tetragonal SrScPd2Al [No. 119] / r2SCAN meta-GGA / phonon resistivity ρph perpendicular to c at T = 300 K 26.99 uOhm cm / c-axis resistivity due to electron-phonon scattering at 300 K 32.56 uOhm cm / EPC constant λ 0.356 / electron mean free path at 300 K 6.011 nm
hexagonal ZrHfN2 [No. 187] / DFT (PBEsol) / volume per atom 11.6 A^3/atom
orthorhombic ZnGa3Al4 [No. 44] / PET-OMAD-S (machine-learned potential) / Voigt–Reuss–Hill shear modulus 15.47 GPa / E_VRH 43.00 GPa / Poisson's ratio (Hill) 0.390 / polycrystalline longitudinal sound velocity 4.271 km/s / isotropic aggregate VS 1.817 km/s / θD from elastic constants 238.1 K
tetragonal LaIrGa3 [No. 107] / vdW-DF-C09 / N(E) within ~0.2 eV of EF 0.573 states/eV per atom
sphalerite zinc telluride, +2.25% shear strain between [001] and [110] / HSEsol / calculated Eg 2.02 eV; vs expt.: unstrained ZnTe (F-43m): band gap = 2.26 eV (298 K)
geikielite (MgTiO3) [R-3] / HSE06 hybrid DFT / formation energy per atom -3.15 eV/atom; vs expt.: formation enthalpy = -1571.1 kJ/mol (298 K)
tetragonal Sr2Ge3Al5 [No. 115] / GAM (remark: doubtful: it relaxed to a cell whose proportions differ from the given one's by over 8%) / N(E) within ~0.2 eV of EF 0.347 states/eV per atom
monoclinic CsI2 [No. 12], +2% biaxial strain in the (100) plane / DFT (PBEsol) / calculated smallest direct gap 1.752 eV
AlCl2I [C2/m], on the lattice of GaCl2I / rVV10 / calculated smallest direct gap 3.458 eV
orthorhombic ferric niobate [No. 30] / HSE06 hybrid DFT (remark: not the ground state) / formation energy per atom -2.32 eV/atom
GdCuOSe [P4/nmm] / PBEsol+SOC / magnetization M 1.74 μB per atom
tetragonal KLiSe [No. 129] / DFT (PBEsol) / volume per atom 23.8 A^3/atom; vs expt.: volume = 24.62 Å³/atom (diffraction)
hexagonal CaSiTeO6 [No. 188], +1.5% uniaxial strain along [0001] / HSE06 hybrid DFT / calculated Eg 5.40 eV
rhombohedral scandium(III) iodide [No. 148], +1.5% biaxial strain in the (0001) plane / HSE06+D3 (remark: without LO-TO splitting) / highest optical phonon frequency at Γ 256 cm⁻¹
TaH [Cccm] / WC (remark: doubtful: it includes the strain energy of another functional's geometry) / formation energy per atom -0.23 eV/atom
trigonal GaBNP [No. 156], at 2 GPa / DFT (PBEsol) / volume per atom 11.6 A^3/atom